Computed values

Cd7Ge (P4/mmm) was studied in PET-OMat-S (machine-learned potential), where its lowest Γ-point phonon frequency excluding acoustic modes (imaginary reported as negative) equals 22.17 cm⁻¹.
YAl2Si2 (P-3m1) (at 8 GPa) was studied in optB88-vdW, where its total density of states (TDOS) at E_F equals 0.316 states/eV per atom.
CdZn4SSe4 (R3m) (+0.75% uniaxial strain along [0001]) was studied in Stillinger-Weber (force field), where its ΔE vs. the undeformed cell equals 0.355 meV per atom and its tension-positive uniaxial stress equals 0.671 GPa.
Zr2FeB2 (P4/mbm) (+3.6% shear strain between [001] and [100]) was studied in PBE, where its mean nearest-neighbour (NN) spacing equals 2.208 angstrom, its shortest center-to-vertex distance in the Zr coordination polyhedron equals 2.464 angstrom and its largest Zr–ligand distance in the first coordination shell equals 2.545 angstrom.
Within MACE-MPA-0 (machine-learned potential), Mg2SnCdSe4 (P4/mmm) is found to have a B_0 of 57 GPa.
Hf2As2S (P-3m1) was studied in GW (G0W0@PBE), where its computed electronic band gap equals 0.55 eV.
CrSb2 (Fdd2) (+3% biaxial strain in the (010) plane, other dimensions held) was studied in PBE, where its mean density of states in a window of roughly ±0.4 eV centred on E_F equals 0.344 states/eV per atom, its maximum local spin moment equals 2.795 Bohr magnetons and its mean in-plane stress σ_∥ (positive = tensile) equals 4.340 GPa. Experimentally, unstrained CrSb2 (orthorhombic marcasite, Pnnm) has an ordered moment of 1.9 μB (for Cr, neutron diffraction).
Within MACE-MPA-0 (machine-learned potential), Mo4GaAlC2 (P-6m2) is found to have a B_0 of 182 GPa.